Calculations on Cs$_{3}$KLi$_{2}$La$_{2}$Cl$_{12}$ [P$\bar{4}$m2] with HSE06@PBE (remark: doubtful: the result may have an error that comes from the set-up or the analysis) yield a calculated E$_{g}$ of 8.26 eV. Calculations on the (110) surface of zinc-blende SiGe [F-43m] (5.9 Å film, hydrogen-capped) with BLYP yield a calculated E$_{g}$ of 1.59 eV. In experiments on Si0.5Ge0.5 (alloy, amorphous), the optical gap is 1.43 eV (film, hydrogenated a-Si,Ge:H, about 50 at.% Ge, magnetron sputtered, Tauc plot). With PBE+D3(BJ), we obtain for HfSSe [P3m1] a calculated E$_{g}$ of 0.55 eV. Calculations on Hf$_{2}$ZrS$_{6}$ [R$\bar{3}$] with DFT-LDA yield a calculated E$_{g}$ of 0.61 eV. Calculations on a nanosheet of platinum disulfide [P$\bar{3}$m1] (2 layers) with optB88-vdW yield a calculated E$_{g}$ of 0.88 eV. When PtS2 (P-3m1) is measured, the optical gap is 1.6 eV (nanostructure, 1 layer). Calculations on CsPbBr$_{2}$Cl [P4/mmm] with GW (G0W0@PBE) yield a calculated E$_{g}$ of 2.91 eV. As measured, CsPbBr2Cl (phase not stated) has a band gap of 2.57 eV (polycrystal). With r2SCAN meta-GGA, we obtain for a (11$\bar{2}$0)-oriented surface of AlCu [R$\bar{3}$m] (8.3 Å film) a calculated E$_{g}$ of 0.00 eV. In the lab, bulk AlCu (body-centered orthorhombic) shows a band gap of 0 eV (metallic, no gap). Calculations on a (100)-oriented surface of GeSi$_{5}$ [Imm2] (3.9 Å film, hydrogen-capped) with SCAN yield a calculated E$_{g}$ of 2.36 eV. With GGA-PBE, we obtain for MgCdHgTe3 [Imm2] a calculated E$_{g}$ of 0.79 eV. Calculations on a nanosheet of LiInBr$_{2}$I$_{2}$ [P2/m] (2 layers) with DFT-LDA yield a calculated E$_{g}$ of 1.45 eV. Calculations on a (001)-oriented surface of zirconium disulfide [P2$_{1}$/c] (6.2 Å film) with HSE06@PBE yield a calculated E$_{g}$ of 2.18 eV. When bulk ZrS2 (1T, P-3m1) is measured, the band gap is 1.68 eV. With GGA-PBEsol, we obtain for Ru$_{3}$Pt [Imm2] a calculated E$_{g}$ of 0.00 eV. Calculations on the (11-20) surface of wurtzite MgTe [P63mc] (9.2 Å film) with r2SCAN+D4 yield a calculated E$_{g}$ of 3.35 eV. Measurements on bulk MgTe (β, wurtzite, P63mc) find a band gap of 3.49 eV (direct). Calculations on the (010) surface of InGa2AlP4 [Cm] (7.9 Å film) with PBE0@PBE yield a calculated E$_{g}$ of 2.73 eV. With HSE03, we obtain for a sheet of TlF a calculated E$_{g}$ of 4.42 eV. With optB88-vdW, we obtain for a (11$\bar{2}$0)-oriented surface of ordered AlAs$_{0.5}$Sb$_{0.5}$ [R3m] (12.6 Å film) a calculated E$_{g}$ of 0.81 eV. With HSE06@PBE, we obtain for CsHgSbS3 [Cmc21] a calculated E$_{g}$ of 1.98 eV. Calculations on a nanosheet of ZnSiS$_{3}$ with GGA-PBEsol yield a calculated E$_{g}$ of 0.00 eV. Calculations on ordered GaTe$_{0.5}$Se$_{0.5}$ [R3m] with HSE06@PBE (remark: doubtful: the step to a band edge, which was taken from another method's bands, may not hold here) yield a calculated E$_{g}$ of 0.64 eV. In experiments on GaTe0.5Se0.5 (alloy, monoclinic, C2/m), the band gap is 1.8 eV (nanostructure, photoluminescence). With PBE+D3(BJ), we obtain for ZrSnN$_{2}$Cl$_{2}$ [C2/m] a calculated E$_{g}$ of 1.31 eV. Calculations on ordered BeBr$_{1.5}$Cl$_{0.5}$ [Cm] with rev-vdW-DF2 yield a calculated E$_{g}$ of 5.30 eV. Calculations on Ca$_{3}$As$_{2}$O$_{8}$ [R$\bar{3}$m] with HSE06@PBE yield a calculated E$_{g}$ of 5.90 eV. With HSE06@PBE, we obtain for a nanosheet of CaH$_{4}$CdO$_{4}$ [P2/m] (3 layers) a calculated E$_{g}$ of 4.33 eV. Calculations on low quartz (silica) with HSE06+D3(BJ) yield a calculated E$_{g}$ of 7.59 eV. When it is measured, the band gap is 9.0 eV (quartz, approximate). With HSE06@PBE, we obtain for Sb$_{2}$SeTe$_{2}$ [R3m] a calculated E$_{g}$ of 0.23 eV. When Sb2SeTe2 (R-3m) is measured, the band gap is 0.34 eV (296 K, optical transmission). Calculations on Bi4S4I3Cl [Pm] with r2SCAN+D3(BJ) yield a calculated E$_{g}$ of 1.98 eV. Calculations on a (10$\bar{1}$0)-oriented surface of wurtzite gallium nitride [P6$_{3}$mc] (5.5 Å film) with PBE0@PBE yield a calculated E$_{g}$ of 3.85 eV. Experimentally, bulk GaN (2H, P63mc) has a band gap of 3.39 eV (direct). With HSE06@PBE, we obtain for a (11$\bar{2}$0)-oriented surface of GaBNP [R3m] (4.8 Å film) a calculated E$_{g}$ of 1.37 eV. With GGA-PBEsol, we obtain for In2Ga6As6BiP [Imm2] a calculated E$_{g}$ of 0.00 eV. With HSE06@PBE, we obtain for Li$_{2}$PNbS$_{6}$ [R3] a calculated E$_{g}$ of 1.71 eV. Calculations on CoBr2Cl [Cmcm] with DFT-LDA yield a calculated E$_{g}$ of 0.49 eV. With HSE06 hybrid DFT, we obtain for Li$_{2}$Zn$_{2}$AsP [P$\bar{4}$m2] a calculated E$_{g}$ of 1.54 eV.